Calculated properties

Q: What does r²SCAN give for Ba2In6Sn3 in P-62m?
A: The Ba 5d partial density of states at the Fermi level per eV per Ba atom is 0.42, the In 5s partial density of states at the Fermi level per eV per In atom is 0.17, the In 5p partial density of states at the Fermi level per eV per In atom is 0.25, the Sn 5s partial density of states at the Fermi level per eV per Sn atom is 0.076 and the Sn 5p partial density of states at the Fermi level per eV per Sn atom is 0.43.

Q: What does r²SCAN give for SrBi2TiO6 in R3?
A: The valence-band separation E_v1 − E_v2 is 0.38 eV.

Task: estimate the r2SCAN+U+rVV10 result for NiGa2Cl8 in C2/c.
Answer: mean net atomic charge of Ni from Bader analysis 1.18 e, mean net atomic charge of Ga from Bader analysis 1.65 e and mean net atomic charge of Cl from Bader analysis -0.56 e

Task: estimate the r²SCAN result for CeTiAsO2 in Cmcm.
Answer: mean net atomic charge of Ce from Bader analysis 2.12 e, mean net atomic charge of Ti from Bader analysis 1.83 e, mean net atomic charge of As from Bader analysis -1.36 e and mean net atomic charge of O from Bader analysis -1.29 e

Task: estimate the r2SCAN+rVV10 result for K2TlLaBr6 in R3.
Answer: K 3p electron count per atom (filled states) 6.0, barycentre of the filled part of the K 3p band referenced to the valence band edge E_v -12.17 eV, Tl 6s electron count per atom (filled states) 2.0, barycentre of the filled part of the Tl 6s band referenced to the valence band edge E_v -3.18 eV, Tl 6p electron count per atom (filled states) 0.8 and La 5d electron count per atom (filled states) 1.6

As measured, Ge3N4 (Fd-3m) has a refractive index of 2.4 (Brillouin scattering combined with laser ultrasonics).
Q: What does r2SCAN shifted to the HSE06 gap give for cubic spinel trigermanium tetranitride?
A: The n_∞ is 2.40, the electronic part of the relative permittivity (ε_el) is 5.78, the index of refraction n for 589 nm light is 2.47, the Abbe no. is 31, the direct absorption onset at α = 1 μm⁻¹ is 3.95 eV and the calculated E_onset − E_g is 0.51 eV.

Task: estimate the r²SCAN result for Ti5Si in P-62m.
Answer: average volume per atom 16.1 Å³ per atom

Task: estimate the r2SCAN+U result for CoMn3O8 in R-3m.
Answer: E_above_hull 117 meV atom⁻¹ and density 4.52 g/cm³

Q: What does r²SCAN give for PdGeRuO6 in P42nm?
A: The linear pressure coefficient of E_g is 2.7 meV/GPa, the calculated band gap volume deformation potential is -0.65 eV, the calculated a_V (lowest direct gap) is -0.65 eV, the logarithmic volume derivative of the magnetic moment is 0.61 and the bulk modulus of elasticity is 241 GPa.

Task: estimate the r²SCAN result for LaPd4Sn12 in Im-3.
Answer: volume-specific absorption cross-section σ_abs/V of a small sphere in H₂O (400–700 nm) 12 μm²/μm³ and volume-specific absorption cross-section σ_abs/V of a small sphere in H₂O (700–1350 nm) 3.8 μm²/μm³

Q: What does r²SCAN give for caesium metagermanate in P21/c?
A: The O 2p electron count per atom (filled states) is 5.1 and the barycentre of the filled part of the O 2p band referenced to the valence band edge E_v is -1.47 eV.

Q: What does r²SCAN give for YbTaO4 in C2/c?
A: The electron effective mass is 37.00 m_e.

Task: estimate the r²SCAN result for VMnAl in P4/nmm.
Answer: CIE L* 78, CIELAB red-green coordinate a* 1, colour coordinate b* -2 and C*_ab 2

Q: What does r2SCAN+rVV10 give for TlInCl3 in P-3?
A: The average volume per atom is 29.7 Å³ per atom.

Task: estimate the r²SCAN result for Ti5TaAl4 in P4/mmm.
Answer: g(E_F) 0.61 per eV per atom

Q: What does r²SCAN give for CuZnIn2 in Amm2?
A: The bare conduction-electron plasma energy E_p is 8.82 eV, the lowest of the three principal unscreened plasma energies is 8.08 eV, the lowest plasmon frequency is 11.58 eV, the plasmonic quality factor −ε_1/ε_2 at 633 nm is 1.3, the total solar absorptance of an opaque surface is 17 % and the fraction of daylight transmitted by a 10-nm-thick film is 14 %.

Task: estimate the r2SCAN+U result for Mg4FeO5 in P-1.
Answer: electron effective mass 9.80 m_e

Q: What does r2SCAN+rVV10 shifted to the HSE06 gap give for C12H8F2OS in P-1?
A: The n_∞ is 1.86, the electronic part of the relative permittivity (ε_el) is 3.45, the index of refraction n for 589 nm light is 1.93, the optical anisotropy Δn in the long-wavelength limit is 0.482, the birefringence (λ = 589 nm) is 0.583 and the Abbe no. is 16.

Q: What does HSE06 give for MgGe2O5 in P-1?
A: The calculated direct gap E_g^dir is 4.74 eV and the bandgap calculated with spin–orbit coupling (SOC) is 4.66 eV.

Task: estimate the r2SCAN+U shifted to the HSE06 gap result for Na2Ce2TiSiO6(CO3)2 in P-1.
Answer: n_∞ 1.78, electronic part of the relative permittivity (ε_el) 3.17, index of refraction n for 589 nm light 1.81, optical anisotropy Δn in the long-wavelength limit 0.081, birefringence (λ = 589 nm) 0.087 and Abbe no. 41

Q: What does r²SCAN give for ZrSn in Pnma?
A: The CIE L* is 75, the CIELAB red-green coordinate a* is -1, the colour coordinate b* is 5 and the C*_ab is 5.

Task: estimate the r²SCAN result for ordered Ga0.75Al0.25P in I-42m.
Answer: linear pressure coefficient of E_g -19.1 meV/GPa, calculated band gap volume deformation potential 1.70 eV, calculated a_V (lowest direct gap) 1.89 eV and bulk modulus of elasticity 88.7 GPa

Task: estimate the HSE06 result for SrScAsO in Pmc21.
Answer: calculated direct gap E_g^dir 2.27 eV and bandgap calculated with spin–orbit coupling (SOC) 2.17 eV

Task: estimate the r2SCAN shifted to the HSE06 gap result for CsOsTeO6 in Imma.
Answer: n_∞ 2.34, electronic part of the relative permittivity (ε_el) 5.50, index of refraction n for 589 nm light 2.93, optical anisotropy Δn in the long-wavelength limit 0.570, birefringence (λ = 589 nm) 1.750 and direct absorption onset at α = 1 μm⁻¹ 1.91 eV